Computed values

| Formula | Symmetry | Case | Theory | Remark | Computed band gap [eV] | experimental value |
|---|---|---|---|---|---|---|
| C1 In2 Te1 | R-3m, No. 166 | at 0.5 GPa | RPBE | - | 0.0 | - |
| Li7 Sn2 | Cmmm, No. 65 | +1.5% uniaxial deformation along [010] | LDA | - | 0.0 | - |
| Ta2Mo2Se7Te | Pm | - | LDA | - | 0.0 | - |
| Li1 O3 Sb1 | R-3, No. 148 | fixed LiBiO<sub>3</sub> cell | HSE06@PBE | - | 3.8 | - |
| Cd2SiO4 | Pbam | on the lattice of Zn2SiO4 | LDA | - | 2.2 | - |
| Zr2TiPtSi4 | Pm | +2% biaxial strain in the (100) plane | r²SCAN | - | 0.0 | - |
| Fe3 Ge1 O1 S4 | P-6m2, No. 187 | biaxial ε<sub>∥</sub> = +2.4%, (0001) plane | HSE06 | - | 0.0 | - |
| Br1 N1 Sn1 | - | free-standing 2D crystal | PBE | - | 1.4 | - |
| Mo1 Re1 S1 Se3 | - | free-standing 2D crystal, uniaxial ε = +1.2% along the shortest lattice translation | PBEsol | - | 0.0 | - |
| ScInN2 | P4/mmm | - | r2SCANh | - | 1.6 | - |
| Cd1 Hf1 O3 | R32, No. 155 | - | HSE06@PBE | - | 4.0 | - |
| S1 Se1 W1 | - | free-standing 2D crystal | HSE06 | - | 2.3 | - |
| Al3 In1 O6 | R3, No. 146 | +1.5% (10-10) biaxial strain, out-of-plane dimension fixed | PBE | - | 3.3 | - |
| Mo2 S1 Se3 | P3m1, No. 156 | +4.5% shear, axes [1-100] and [11-20] | GW (G0W0 from PBE) | - | 1.0 | - |
| C1 S1 Tl2 V1 | P-6m2, No. 187 | without spin polarization | PW91 | - | 0.0 | - |
| Al1 Ga1 N2 | Pmn2<sub>1</sub>, No. 31 | biaxial ε<sub>∥</sub> = +3%, (100) plane | PW91 | - | 2.4 | - |
| Ge1 Pt1 S1 Te1 | R3m, No. 160 | - | WC | - | 0.0 | - |
| Ag1 Cu1 Ni1 Sn1 | F-43m, No. 216 | - | TPSS | - | 0.0 | - |
| vacancy-ordered double perovskite Rb2TeBr6 | Fm-3m | - | HSE06@PBE | - | 2.7 | optical gap = 2.07 eV (powder, UV-visible absorption edge) |
| Pb11Bi | Pmm2 | - | PBEsol | - | 0.0 | - |
| alpha-cristobalite SiO2 | P41212 | - | r2SCANh | - | 7.1 | SiO2 (phase not stated): band gap = 9.0 eV (300 K) |
| Bi2 O3 | P-42<sub>1</sub>c, No. 114 | - | r²SCAN | - | 2.0 | band gap = 2.58 eV (β, tetragonal) |
| LaYO3 | P3m1 | +2% uniaxial strain along [0001] | HSE06@PBE | doubtful | 5.9 | - |
| Cd2 Mg1 Te4 Zn1 | Pm, No. 6 | at 1.5 GPa | PBE0@PBE | - | 2.6 | - |
| Mo1 Nb3 Ru4 | Pmmm, No. 47 | at 5 GPa | r²SCAN | - | 0.0 | - |
| Al1 O4 Sc1 Zn1 | R3m, No. 160 | - | HSE06 | - | 5.1 | - |
| SnMoSe4 | - | sheet | HSE06 | - | 0.0 | - |
| CaAl2ZrO6 | R32 | - | PBEsol | - | 3.6 | - |
| Al1 As3 La2 | P-6m2, No. 187 | - | PBEsol | - | 0.0 | - |
| Ge1 O4 Sn1 | Cmmm, No. 65 | +1.5% shear, axes [100] and [001] | GW (G0W0 from PBE) | - | 2.7 | - |
| stannite-type Cu<sub>2</sub>ZnSnSe<sub>4</sub> | - | biaxial ε<sub>∥</sub> = +0.75%, (100) plane | PBEsol | - | 0.0 | unstrained Cu2ZnSnSe4 (I-4): band gap = 1.0 eV |
| MgCdSe2 | P3m1 | +1.5% biaxial strain in the (11-20) plane | HSE06 | - | 2.1 | - |